Relaxed structures from a DFT study of vanadium (V, which isn't a vacancy) on Nb's site in Nb2O5 (C2/c)

They can include metastable forms and reference structures, such as a clean host or a free molecule. Learned potentials proposed many of the starting structures, and made any amorphous part.

A periodic cell (Nb19O50V, charge +4), relaxed in DD-RSH-CAM with forces of up to 0.29 eV/Å left:
70
Lattice="6.3972 -7.3394 0.0298 -7.8231 -2.4465 5.3619 -4.9713 -7.3394 -5.4214" pbc="T T T"
Nb -0.895 -13.359 -4.091
Nb -3.511 -10.889 -4.031
O -4.915 -6.536 -3.732
O -1.706 -14.947 -3.381
O -1.716 -10.073 -3.393
O -4.234 -9.516 -2.821
O -0.879 -7.528 -2.661
O -0.724 -12.448 -2.603
O -7.122 -10.022 -2.642
O -4.335 -5.964 -2.592
O 3.105 -9.538 -2.059
O -3.464 -6.91 -2.053
O -3.207 -11.855 -2.025
O -6.024 -12.811 -1.358
Nb -1.401 -10.919 -1.379
O 0.435 -10.414 -1.389
Nb -7.877 -8.516 -1.436
O -6.072 -7.917 -1.366
Nb 2.196 -6.112 -1.354
Nb -1.37 -6.043 -1.407
Nb -4.209 -13.267 -1.323
O 0.378 -5.45 -1.345
Nb -4.405 -8.736 -1.213
Nb 2.207 -10.8 -0.908
O -2.504 -4.549 -0.759
O -2.473 -14.328 -0.704
O -8.846 -11.908 -0.719
O -2.445 -9.45 -0.725
O 3.977 -7.032 -0.678
O -4.908 -15.028 -0.19
O -4.998 -10.149 -0.141
O 1.479 -7.539 -0.081
O -4.924 -5.159 -0.125
O 1.483 -2.654 -0.113
O -7.789 -14.468 0.041
O -7.891 -9.531 0.034
O -1.522 -7.063 0.015
O -1.479 -11.945 0.09
O -1.498 -2.235 0.069
O -10.34 -10.025 0.533
O -3.996 -12.59 0.635
O -3.982 -7.716 0.628
O 2.49 -5.187 0.738
O -4 -2.713 0.685
V -10.996 -8.562 1.055
Nb -8.48 -6.09 1.221
Nb -8.494 -11.025 1.255
O -0.383 -9.163 1.31
Nb -2.192 -8.584 1.297
O -6.739 -6.76 1.31
Nb -4.92 -6.164 1.341
O -6.753 -11.666 1.37
Nb -4.939 -11.107 1.446
O -0.293 -4.33 1.387
Nb -2.042 -3.722 1.367
Nb 1.318 -8.376 1.479
O -9.699 -7.646 1.888
O -3.189 -10.129 1.994
O -3.141 -5.201 1.985
O -5.64 -4.64 2.521
O -5.659 -9.544 2.553
O 0.724 -6.983 2.597
O -2.194 -7.568 2.741
O -8.609 -5.162 2.719
O -4.669 -2.089 3.298
O -4.651 -7.018 3.357
Nb -2.821 -10.99 4.009
Nb -2.857 -6.104 4.008
Nb -5.631 -3.65 3.963
O -7.461 -3.051 4.024

A periodic cell (Nb19O50V, charge +3, net moment 1 μB), relaxed in DD-RSH-CAM with forces of up to 0.16 eV/Å left:
70
Lattice="6.3972 -7.3394 0.0298 -7.8231 -2.4465 5.3619 -4.9713 -7.3394 -5.4214" pbc="T T T"
O 1.201 -13.958 -4.121
Nb -1.003 -13.354 -4.099
Nb -3.62 -10.888 -4.029
V -3.107 -6.266 -3.602
O -1.73 -14.975 -3.376
O -1.699 -10.058 -3.362
O 2.286 -12.038 -2.798
O -4.222 -9.455 -2.822
O -0.756 -12.466 -2.6
O -7.166 -10.022 -2.615
O -0.694 -7.574 -2.571
O -3.246 -11.821 -2.115
O 3.178 -9.476 -2.061
O -3.193 -7.009 -2.05
Nb -4.137 -13.287 -1.449
Nb 2.244 -11.04 -1.359
Nb -1.352 -10.852 -1.431
O 0.415 -10.362 -1.356
Nb -7.886 -8.564 -1.419
O -6.062 -7.927 -1.37
Nb 2.232 -6.123 -1.408
O -5.998 -12.949 -1.294
Nb -1.288 -6.081 -1.273
O 0.437 -5.434 -1.307
Nb -4.339 -8.627 -1.227
O -2.611 -14.397 -0.668
O -8.841 -11.869 -0.705
O -2.401 -9.439 -0.706
O 3.954 -7.001 -0.691
O -2.394 -4.583 -0.701
O -4.914 -10.113 -0.171
O 1.497 -7.58 -0.108
O -4.883 -5.161 -0.142
O 1.483 -2.6 -0.087
O -1.495 -11.973 0.028
O -7.939 -14.405 0.059
O -7.896 -9.514 0.074
O -1.463 -2.175 0.07
O -1.405 -7.078 0.163
O -5.881 -15.745 0.449
O -4.012 -12.644 0.613
O -3.928 -7.677 0.612
O 2.393 -5.175 0.736
O -3.925 -2.762 0.653
O -10.368 -9.954 0.763
Nb -8.454 -6.034 1.165
O -6.719 -11.666 1.333
Nb -8.468 -11.024 1.318
O -0.339 -9.215 1.34
Nb -2.131 -8.6 1.34
Nb 1.438 -8.577 1.345
O -6.727 -6.75 1.269
Nb -4.909 -6.144 1.324
O -0.374 -4.251 1.347
Nb -2.21 -3.658 1.318
Nb -4.9 -11.112 1.367
O -3.174 -10.133 1.961
O -9.549 -7.748 1.969
O -3.153 -5.205 2.007
O -5.648 -9.535 2.495
O -5.644 -4.629 2.529
O 0.771 -7.075 2.606
O -8.591 -5.159 2.687
O -2.195 -7.606 2.792
O -4.65 -7.013 3.327
O -4.667 -2.108 3.359
Nb -2.851 -10.986 3.993
O -1.066 -10.395 3.998
Nb -2.861 -6.075 4.023
Nb -5.649 -3.658 3.981

A periodic cell (Nb19O50V, charge +2), relaxed in DD-RSH-CAM with forces of up to 0.14 eV/Å left:
70
Lattice="6.3972 -7.3394 0.0298 -7.8231 -2.4465 5.3619 -4.9713 -7.3394 -5.4214" pbc="T T T"
V -3.588 -6.193 -4.259
Nb -0.724 -13.485 -4.084
Nb -3.496 -11.007 -4.061
O -5.252 -6.663 -4.064
O -1.727 -14.992 -3.374
O -1.712 -10.093 -3.371
O -3.543 -4.744 -3.016
O -4.205 -9.557 -2.825
O -0.8 -7.493 -2.674
O -0.755 -12.485 -2.625
O -7.17 -10.033 -2.644
O -3.205 -11.902 -2.016
O 3.144 -9.511 -1.996
O -3.24 -7.088 -1.906
Nb -1.404 -10.912 -1.464
O 0.468 -10.484 -1.457
O -6.038 -12.84 -1.354
Nb -7.844 -8.519 -1.441
Nb -4.254 -8.539 -1.366
O -6.069 -7.931 -1.39
O 0.322 -5.52 -1.361
Nb -4.223 -13.344 -1.333
Nb -1.497 -6.178 -1.315
Nb 2.119 -6.071 -1.306
Nb 2.259 -10.895 -1.084
O -8.867 -11.885 -0.711
O -2.39 -9.489 -0.722
O -2.503 -14.351 -0.648
O 3.968 -7.042 -0.642
O -2.432 -4.591 -0.622
O -5.006 -15.079 -0.17
O -4.907 -5.232 -0.161
O -4.925 -10.053 -0.108
O 1.463 -7.582 -0.063
O 1.478 -2.696 -0.103
O -7.911 -9.515 0.038
O -7.878 -14.408 0.067
O -1.42 -11.902 0.099
O -1.48 -2.234 0.107
O -1.463 -7.111 0.163
O -3.979 -12.559 0.618
O -10.433 -10.031 0.634
O -3.994 -2.795 0.592
O -3.956 -7.714 0.698
O 2.465 -5.215 0.694
Nb -8.551 -10.982 1.241
Nb -8.474 -5.941 1.152
O -6.792 -11.611 1.327
O -6.776 -6.757 1.298
Nb -4.944 -6.177 1.338
Nb -4.975 -11.008 1.362
O -0.368 -9.2 1.359
Nb -2.198 -8.614 1.371
Nb 1.366 -8.49 1.448
O -0.315 -4.349 1.397
Nb -2.074 -3.746 1.354
O -3.177 -10.142 2.021
O -3.159 -5.226 2.008
O -10.02 -7.57 2.11
O -5.646 -4.646 2.549
O -5.64 -9.553 2.607
O 0.746 -7.055 2.618
O -8.611 -5.154 2.723
O -2.198 -7.616 2.821
O -4.676 -2.122 3.321
O -4.679 -7.018 3.373
Nb -2.866 -10.991 4.046
O -1.084 -10.404 4.033
Nb -2.892 -6.09 4.023
Nb -5.663 -3.644 3.998

A periodic cell (Nb19O50V), relaxed in DD-RSH-CAM with forces of up to 0.24 eV/Å left:
70
Lattice="6.3972 -7.3394 0.0298 -7.8231 -2.4465 5.3619 -4.9713 -7.3394 -5.4214" pbc="T T T"
Nb -0.66 -13.492 -4.081
Nb -3.52 -11.031 -4.06
O -5.203 -6.689 -4.058
V -3.518 -6.132 -4.081
O -1.698 -14.987 -3.398
O -1.732 -10.097 -3.389
O 2.238 -12.03 -2.796
O -4.211 -9.55 -2.807
O -0.747 -12.485 -2.633
O -7.161 -10.039 -2.639
O -0.753 -7.592 -2.603
O -3.246 -11.917 -2.054
O 3.157 -9.48 -2.013
O -3.238 -7.026 -2.025
Nb -4.197 -13.395 -1.352
Nb -1.425 -10.978 -1.375
Nb 2.186 -11.029 -1.358
O 0.368 -10.412 -1.361
Nb -7.837 -8.537 -1.417
Nb -4.219 -8.514 -1.373
O -6.046 -7.937 -1.38
Nb -1.472 -6.1 -1.397
O 0.349 -5.499 -1.358
O -6.028 -12.869 -1.349
Nb 2.151 -6.079 -1.307
O -2.475 -14.361 -0.691
O -8.85 -11.893 -0.715
O -2.437 -9.467 -0.697
O 3.974 -7.014 -0.654
O -2.443 -4.567 -0.687
O -4.924 -10.044 -0.115
O 1.482 -7.581 -0.079
O -4.918 -5.159 -0.118
O 1.479 -2.67 -0.085
O -4.942 -15.011 0.008
O -7.868 -14.424 0.052
O -1.491 -11.992 0.071
O -7.894 -9.52 0.055
O -1.487 -7.082 0.078
O -1.476 -2.189 0.087
O -3.974 -12.573 0.652
O -10.428 -10.002 0.696
O -3.964 -7.665 0.668
O 2.455 -5.204 0.692
O -3.956 -2.764 0.665
O -6.775 -11.618 1.316
Nb -8.571 -11.02 1.291
Nb -4.959 -11.028 1.344
O -0.352 -9.177 1.338
Nb -2.162 -8.59 1.317
O -6.765 -6.744 1.313
Nb -8.587 -6.178 1.294
Nb -4.961 -6.152 1.345
O -0.357 -4.289 1.338
Nb -2.164 -3.697 1.315
Nb 1.457 -8.593 1.372
O -3.158 -10.108 1.995
O -9.587 -7.684 1.954
O -3.159 -5.21 2.009
O -5.629 -9.539 2.597
O 0.764 -7.104 2.645
O -5.649 -4.631 2.583
O -8.599 -5.163 2.746
O -2.191 -7.584 2.776
O -4.669 -7.01 3.363
O -4.671 -2.121 3.358
Nb -2.887 -10.993 4.006
O -1.085 -10.389 4.018
Nb -2.878 -6.08 4.013
Nb -5.68 -3.629 4.032

A periodic cell (Nb19O50V, charge -1, net moment 1 μB), relaxed in DD-RSH-CAM with forces of up to 0.40 eV/Å left:
70
Lattice="6.3972 -7.3394 0.0298 -7.8231 -2.4465 5.3619 -4.9713 -7.3394 -5.4214" pbc="T T T"
Nb -0.625 -13.529 -4.085
Nb -3.519 -11.048 -4.072
O -5.304 -6.737 -4.059
V -3.482 -6.046 -4.039
O -1.72 -15.014 -3.392
O -1.752 -10.111 -3.397
O 2.192 -11.993 -2.795
O -4.22 -9.543 -2.811
O -0.767 -12.476 -2.625
O -7.149 -10.041 -2.643
O -0.76 -7.594 -2.609
O -3.231 -7.011 -2.052
O -3.266 -11.926 -2.043
O 3.154 -9.465 -2.016
O -6.031 -12.865 -1.352
Nb -1.425 -10.998 -1.406
O 0.362 -10.388 -1.358
Nb -7.823 -8.527 -1.426
Nb -4.21 -8.518 -1.378
O -6.031 -7.925 -1.388
Nb -1.466 -6.099 -1.403
O 0.351 -5.494 -1.365
Nb -4.213 -13.426 -1.334
Nb 2.171 -11.004 -1.35
Nb 2.148 -6.075 -1.304
O -2.444 -14.349 -0.694
O -8.829 -11.92 -0.737
O -2.441 -9.46 -0.713
O 3.963 -7.013 -0.655
O -2.447 -4.566 -0.701
O -4.921 -10.024 -0.116
O 1.476 -7.588 -0.086
O -4.921 -5.138 -0.115
O 1.46 -2.703 -0.103
O -4.9 -14.987 -0.037
O -7.855 -9.509 0.039
O -7.877 -14.434 0.052
O -1.485 -11.975 0.068
O -1.483 -7.076 0.07
O -1.48 -2.191 0.074
O -10.324 -10.133 0.598
O -3.969 -12.558 0.664
O -3.956 -7.646 0.667
O 2.412 -5.205 0.666
O -3.954 -2.764 0.666
O -6.784 -11.598 1.278
Nb -8.648 -10.991 1.261
Nb -5.001 -11.029 1.335
O -0.354 -9.172 1.338
Nb -2.169 -8.596 1.307
O -6.755 -6.726 1.312
Nb -8.577 -6.15 1.289
O -0.368 -4.298 1.335
Nb -2.16 -3.697 1.312
Nb 1.461 -8.586 1.377
Nb -4.961 -6.126 1.357
O -3.154 -10.098 1.999
O -9.527 -7.659 1.961
O -3.144 -5.212 2.002
O -5.63 -9.539 2.598
O 0.758 -7.105 2.638
O -5.617 -4.64 2.61
O -8.588 -5.141 2.748
O -2.185 -7.588 2.766
O -4.664 -7.021 3.355
O -4.663 -2.12 3.353
Nb -2.886 -10.983 4.002
O -1.083 -10.377 4.018
Nb -2.874 -6.091 4.015
Nb -5.677 -3.603 4.075

A periodic cell (Nb19O50V, charge -2, net moment 2 μB), relaxed in DD-RSH-CAM with forces of up to 0.19 eV/Å left:
70
Lattice="6.3972 -7.3394 0.0298 -7.8231 -2.4465 5.3619 -4.9713 -7.3394 -5.4214" pbc="T T T"
Nb -0.617 -13.531 -4.087
O -5.335 -6.774 -4.065
Nb -3.529 -11.09 -4.029
V -3.468 -6.093 -3.9
O -1.714 -15.026 -3.389
O -1.744 -10.105 -3.403
O 2.165 -11.939 -2.8
O -4.227 -9.534 -2.805
O -0.734 -12.489 -2.62
O -7.139 -10.045 -2.646
O -0.771 -7.578 -2.617
O -3.22 -11.905 -2.044
O 3.15 -9.447 -2.01
O -3.236 -7.006 -2.045
O -6.066 -12.799 -1.394
Nb -1.509 -11.061 -1.418
O 0.326 -10.389 -1.369
Nb -7.824 -8.521 -1.412
Nb -4.215 -8.532 -1.359
O -6.024 -7.926 -1.373
Nb -1.466 -6.079 -1.388
O 0.356 -5.492 -1.353
Nb 2.108 -10.973 -1.342
Nb 2.152 -6.079 -1.302
Nb -4.327 -13.592 -1.238
O -2.374 -14.346 -0.683
O -8.819 -11.932 -0.737
O -2.452 -9.457 -0.697
O 3.962 -7.015 -0.659
O -2.449 -4.571 -0.704
O -4.876 -14.929 -0.171
O -4.925 -10.018 -0.106
O 1.485 -7.606 -0.101
O -4.931 -5.132 -0.111
O 1.468 -2.712 -0.061
O -7.861 -14.436 0.049
O -7.832 -9.524 0.042
O -1.471 -11.966 0.103
O -1.472 -7.075 0.076
O -1.481 -2.193 0.074
O -10.283 -10.172 0.568
O -3.955 -12.542 0.67
O -3.956 -7.635 0.673
O 2.408 -5.221 0.661
O -3.952 -2.763 0.671
O -6.763 -11.619 1.284
Nb -8.642 -11.006 1.268
Nb -5 -11.037 1.344
O -0.357 -9.179 1.345
Nb -2.164 -8.602 1.303
O -6.753 -6.733 1.331
Nb -8.572 -6.147 1.292
O -0.378 -4.301 1.33
Nb -2.179 -3.696 1.312
Nb 1.454 -8.558 1.398
Nb -4.965 -6.115 1.366
O -3.148 -10.094 2.007
O -9.518 -7.634 1.983
O -3.152 -5.216 1.999
O -5.635 -9.536 2.593
O 0.781 -7.092 2.588
O -5.614 -4.656 2.628
O -2.177 -7.586 2.761
O -8.579 -5.127 2.751
O -4.666 -7.033 3.354
O -4.66 -2.131 3.362
Nb -2.884 -10.987 4.001
O -1.08 -10.377 4.034
Nb -2.872 -6.088 4.012
Nb -5.681 -3.609 4.102

A periodic cell (Nb19O50V, charge -3, net moment 3 μB), relaxed in DD-RSH-CAM with forces of up to 0.19 eV/Å left:
70
Lattice="6.3972 -7.3394 0.0298 -7.8231 -2.4465 5.3619 -4.9713 -7.3394 -5.4214" pbc="T T T"
Nb -0.621 -13.53 -4.098
O -5.333 -6.769 -4.063
Nb -3.529 -11.088 -4.023
V -3.461 -6.107 -3.901
O -1.71 -15.022 -3.395
O -1.739 -10.104 -3.4
O 2.17 -11.95 -2.792
O -4.226 -9.537 -2.798
O -0.743 -12.489 -2.625
O -7.134 -10.037 -2.649
O -0.763 -7.585 -2.612
O -3.223 -11.897 -2.052
O 3.145 -9.457 -2.013
O -3.236 -7.019 -2.03
O -6.064 -12.796 -1.396
Nb -1.504 -11.057 -1.417
O 0.321 -10.396 -1.369
Nb -7.829 -8.527 -1.42
O -6.029 -7.921 -1.379
Nb -1.461 -6.079 -1.392
Nb 2.112 -10.984 -1.331
Nb -4.223 -8.532 -1.347
Nb 2.161 -6.087 -1.293
O 0.356 -5.508 -1.344
Nb -4.33 -13.589 -1.236
O -2.386 -14.347 -0.689
O -8.816 -11.923 -0.735
O -2.45 -9.46 -0.698
O 3.963 -7.006 -0.653
O -2.452 -4.564 -0.694
O -4.886 -14.933 -0.173
O -4.927 -10.021 -0.104
O 1.481 -7.606 -0.099
O -4.93 -5.132 -0.106
O 1.472 -2.706 -0.061
O -7.867 -14.429 0.045
O -7.831 -9.516 0.045
O -1.473 -11.968 0.1
O -1.478 -7.073 0.081
O -1.485 -2.19 0.073
O -10.282 -10.162 0.579
O -3.959 -12.546 0.665
O -3.961 -7.646 0.667
O 2.408 -5.214 0.663
O -3.958 -2.767 0.67
O -6.768 -11.614 1.289
Nb -8.635 -11.007 1.268
O -0.359 -9.172 1.337
Nb -2.165 -8.592 1.292
O -6.76 -6.727 1.335
Nb -8.566 -6.152 1.29
O -0.371 -4.3 1.322
Nb -2.175 -3.68 1.296
Nb -4.993 -11.034 1.355
Nb 1.451 -8.561 1.403
Nb -4.959 -6.113 1.383
O -3.165 -10.1 2.008
O -9.518 -7.646 1.983
O -3.148 -5.204 1.998
O -5.631 -9.54 2.59
O 0.776 -7.093 2.59
O -5.621 -4.655 2.625
O -2.177 -7.581 2.759
O -8.579 -5.136 2.756
O -4.645 -7.021 3.344
O -4.641 -2.123 3.358
Nb -2.888 -10.991 3.982
O -1.068 -10.389 4.028
Nb -2.875 -6.087 3.999
Nb -5.682 -3.613 4.108

A periodic cell (Nb19O50V, charge +1, net moment 1 μB), relaxed in DD-RSH-CAM with forces of up to 0.18 eV/Å left:
70
Lattice="6.3972 -7.3394 0.0298 -7.8231 -2.4465 5.3619 -4.9713 -7.3394 -5.4214" pbc="T T T"
Nb -0.722 -13.486 -4.079
Nb -3.546 -11.029 -4.051
O -5.258 -6.702 -4.077
V -3.6 -6.15 -4.139
O -1.722 -14.997 -3.385
O -1.723 -10.081 -3.375
O 2.36 -12.065 -2.822
O -4.21 -9.55 -2.804
O -0.759 -12.479 -2.624
O -7.172 -10.036 -2.632
O -0.774 -7.53 -2.64
O -3.231 -11.909 -2.04
O 3.158 -9.504 -2.003
O -3.229 -7.052 -1.947
Nb -1.403 -10.898 -1.455
Nb -4.21 -13.387 -1.361
Nb 2.218 -11.05 -1.359
O 0.397 -10.419 -1.413
Nb -7.846 -8.525 -1.425
Nb -4.238 -8.522 -1.358
O -6.06 -7.935 -1.381
O -6.04 -12.859 -1.35
Nb -1.468 -6.16 -1.313
Nb 2.136 -6.08 -1.307
O 0.344 -5.515 -1.343
O -2.477 -14.343 -0.671
O -8.864 -11.879 -0.699
O -2.406 -9.46 -0.705
O -2.423 -4.595 -0.675
O 3.966 -7.025 -0.645
O -4.919 -10.043 -0.106
O 1.477 -7.593 -0.072
O -4.901 -5.181 -0.128
O 1.474 -2.668 -0.074
O -5.008 -15.019 -0.041
O -7.882 -14.415 0.073
O -1.423 -11.908 0.082
O -7.912 -9.505 0.058
O -1.474 -2.204 0.098
O -1.441 -7.1 0.165
O -3.966 -12.563 0.644
O -3.954 -2.789 0.638
O -10.461 -9.983 0.693
O -3.944 -7.682 0.687
O 2.445 -5.208 0.699
Nb -8.45 -5.97 1.163
O -6.788 -11.611 1.328
Nb -8.558 -10.997 1.262
Nb -4.961 -11.024 1.349
O -6.746 -6.748 1.295
Nb -4.915 -6.157 1.347
Nb -2.167 -3.695 1.325
O -0.35 -9.209 1.359
Nb -2.157 -8.614 1.365
Nb 1.449 -8.612 1.371
O -0.365 -4.3 1.351
O -9.63 -7.7 1.938
O -3.167 -10.132 2.006
O -3.164 -5.224 2.017
O -5.629 -9.55 2.602
O 0.768 -7.102 2.642
O -5.65 -4.638 2.577
O -8.6 -5.169 2.725
O -2.196 -7.61 2.816
O -4.67 -7.013 3.376
O -4.673 -2.123 3.357
Nb -2.896 -10.989 4.028
O -1.099 -10.398 4.011
Nb -2.884 -6.082 4.032
Nb -5.689 -3.634 4.02

A periodic cell (Nb19O50V, charge -4), relaxed in DD-RSH-CAM with forces of up to 0.20 eV/Å left:
70
Lattice="6.3972 -7.3394 0.0298 -7.8231 -2.4465 5.3619 -4.9713 -7.3394 -5.4214" pbc="T T T"
Nb -0.61 -13.534 -4.105
O -5.327 -6.771 -4.066
Nb -3.526 -11.083 -4.027
V -3.457 -6.079 -3.912
O -1.697 -15.011 -3.397
O -1.724 -10.109 -3.398
O 2.175 -11.976 -2.8
O -4.211 -9.543 -2.803
O -7.12 -10.028 -2.665
O -0.733 -12.485 -2.625
O -0.763 -7.581 -2.619
O -3.241 -7.015 -2.064
O -3.223 -11.915 -2.044
O 3.154 -9.472 -2.015
O -6.048 -12.807 -1.396
Nb -1.482 -11.062 -1.418
O 0.328 -10.399 -1.372
Nb -7.817 -8.528 -1.423
Nb -4.214 -8.526 -1.351
O -6.019 -7.917 -1.391
Nb -1.455 -6.069 -1.418
Nb 2.126 -10.997 -1.334
Nb 2.162 -6.104 -1.275
O 0.358 -5.514 -1.334
Nb -4.321 -13.567 -1.239
O -2.366 -14.347 -0.688
O -8.81 -11.925 -0.729
O -2.441 -9.467 -0.709
O -2.459 -4.563 -0.704
O 3.977 -7.003 -0.648
O -4.854 -14.935 -0.141
O -4.92 -10.019 -0.113
O 1.502 -7.597 -0.094
O -4.928 -5.135 -0.114
O 1.476 -2.701 -0.067
O -7.844 -14.425 0.045
O -7.812 -9.52 0.042
O -1.457 -11.97 0.105
O -1.483 -7.076 0.065
O -1.489 -2.199 0.053
O -10.265 -10.146 0.579
O -3.951 -7.646 0.647
O -3.944 -12.54 0.658
O 2.428 -5.209 0.667
O -3.971 -2.769 0.659
O -6.759 -11.606 1.297
Nb -8.622 -11.012 1.262
O -0.353 -9.167 1.317
Nb -2.155 -8.572 1.269
O -6.749 -6.724 1.341
Nb -8.538 -6.155 1.283
O -0.354 -4.309 1.318
Nb -2.151 -3.663 1.269
Nb -4.972 -11.027 1.355
Nb 1.458 -8.58 1.412
Nb -4.931 -6.099 1.395
O -3.188 -10.095 2.009
O -9.51 -7.642 1.975
O -3.144 -5.195 1.988
O -5.636 -9.541 2.595
O 0.777 -7.094 2.605
O -5.611 -4.651 2.626
O -8.559 -5.118 2.745
O -2.16 -7.576 2.752
O -4.618 -7.023 3.344
O -4.615 -2.107 3.347
Nb -2.878 -10.981 3.948
O -1.056 -10.387 4.041
Nb -2.884 -6.099 3.988
Nb -5.672 -3.608 4.117

A periodic cell (Nb19O50V, charge -4, net moment 2 μB), relaxed in DD-RSH-CAM with forces of up to 0.14 eV/Å left:
70
Lattice="6.3972 -7.3394 0.0298 -7.8231 -2.4465 5.3619 -4.9713 -7.3394 -5.4214" pbc="T T T"
Nb -0.593 -13.521 -4.104
Nb -3.517 -11.105 -4.019
O -5.306 -6.77 -4.049
V -3.449 -6.126 -3.889
O -1.688 -14.996 -3.406
O -1.711 -10.091 -3.404
O 2.175 -11.959 -2.797
O -4.214 -9.538 -2.808
O -7.127 -10.026 -2.656
O -0.72 -12.477 -2.631
O -0.75 -7.576 -2.612
O -3.197 -11.885 -2.057
O 3.138 -9.474 -2.011
O -3.247 -7.023 -2.049
O -6.058 -12.806 -1.42
Nb -1.509 -11.058 -1.42
O 0.329 -10.387 -1.38
Nb -7.849 -8.549 -1.434
Nb -4.229 -8.519 -1.366
O -6.024 -7.929 -1.397
Nb -1.428 -6.045 -1.399
Nb 2.108 -10.982 -1.338
Nb 2.175 -6.138 -1.267
O 0.29 -5.461 -1.332
Nb -4.356 -13.6 -1.22
O -2.379 -14.346 -0.673
O -8.787 -11.901 -0.725
O -2.443 -9.472 -0.71
O -2.448 -4.561 -0.699
O 4.025 -7.012 -0.643
O -4.902 -14.945 -0.178
O -4.925 -10.038 -0.131
O 1.444 -7.617 -0.088
O -4.919 -5.132 -0.107
O 1.484 -2.702 -0.062
O -7.857 -14.424 0.039
O -1.459 -11.975 0.098
O -7.815 -9.506 0.056
O -1.484 -7.092 0.077
O -1.474 -2.207 0.078
O -10.271 -10.137 0.59
O -3.954 -12.55 0.652
O -3.961 -7.656 0.653
O 2.423 -5.225 0.659
O -3.978 -2.757 0.669
Nb -2.134 -3.623 1.248
O -6.753 -11.613 1.292
Nb -8.612 -11.004 1.272
Nb -4.974 -11.021 1.344
O -0.354 -9.203 1.344
Nb -2.133 -8.573 1.276
O -6.738 -6.726 1.345
Nb -8.532 -6.17 1.277
O -0.335 -4.307 1.32
Nb 1.456 -8.566 1.417
Nb -4.908 -6.102 1.402
O -3.149 -10.105 1.976
O -9.517 -7.655 1.985
O -3.149 -5.209 1.981
O -5.6 -9.543 2.567
O 0.789 -7.083 2.593
O -5.621 -4.629 2.617
O -8.581 -5.137 2.724
O -2.14 -7.602 2.756
O -4.589 -6.958 3.313
O -4.613 -2.091 3.362
Nb -2.877 -10.964 3.954
Nb -2.915 -6.086 3.974
O -7.476 -3.067 4.03
Nb -5.68 -3.643 4.135

A periodic cell (Nb19O50V, charge -4, net moment 4 μB), relaxed in DD-RSH-CAM with forces of up to 0.28 eV/Å left:
70
Lattice="6.3972 -7.3394 0.0298 -7.8231 -2.4465 5.3619 -4.9713 -7.3394 -5.4214" pbc="T T T"
Nb -0.611 -13.523 -4.099
O -5.322 -6.77 -4.062
Nb -3.524 -11.099 -4.01
V -3.463 -6.133 -3.889
O -1.703 -14.995 -3.408
O -1.733 -10.101 -3.403
O 2.186 -11.955 -2.804
O -4.239 -9.558 -2.803
O -7.147 -10.04 -2.687
O -0.727 -12.48 -2.628
O -0.728 -7.605 -2.61
O -3.199 -11.887 -2.048
O 3.136 -9.45 -2.025
O -3.285 -7.042 -2.043
O -6.055 -12.794 -1.391
Nb -1.496 -11.055 -1.41
O 0.331 -10.409 -1.36
Nb -7.873 -8.563 -1.45
Nb -4.252 -8.54 -1.358
O -6.044 -7.948 -1.405
Nb -1.474 -6.135 -1.416
O 0.422 -5.456 -1.365
Nb 2.151 -10.985 -1.34
Nb 2.129 -6.057 -1.284
Nb -4.33 -13.604 -1.207
O -2.389 -14.345 -0.67
O -8.772 -11.93 -0.735
O -2.445 -9.465 -0.699
O -2.528 -4.491 -0.651
O 3.98 -6.996 -0.639
O -4.905 -14.944 -0.172
O -4.93 -10.029 -0.101
O 1.484 -7.575 -0.076
O -4.961 -5.156 -0.12
O -7.843 -14.426 0.044
O -7.832 -9.531 0.038
O 1.435 -2.716 -0.036
O -1.468 -11.971 0.109
O -1.499 -7.075 0.104
O -1.489 -2.179 0.088
O -10.285 -10.145 0.591
O -3.958 -12.55 0.673
O -3.968 -7.656 0.673
O 2.437 -5.211 0.665
O -4 -2.743 0.675
Nb -2.149 -3.691 1.24
O -6.759 -11.633 1.294
Nb -8.628 -11.01 1.266
O -0.365 -9.175 1.34
Nb -2.164 -8.587 1.29
O -6.755 -6.74 1.337
Nb -8.561 -6.156 1.29
O -0.375 -4.327 1.324
Nb -5.008 -11.018 1.374
Nb 1.447 -8.565 1.421
Nb -4.953 -6.099 1.374
O -3.147 -10.099 2.004
O -9.507 -7.654 1.986
O -3.155 -5.226 1.987
O -5.626 -9.537 2.582
O 0.771 -7.06 2.595
O -5.611 -4.66 2.599
O -8.589 -5.139 2.749
O -2.164 -7.594 2.76
O -4.606 -2.047 3.319
O -4.64 -7.018 3.354
Nb -2.859 -10.941 3.991
O -1.147 -10.366 4.044
Nb -2.87 -6.08 3.995
Nb -5.666 -3.669 4.131
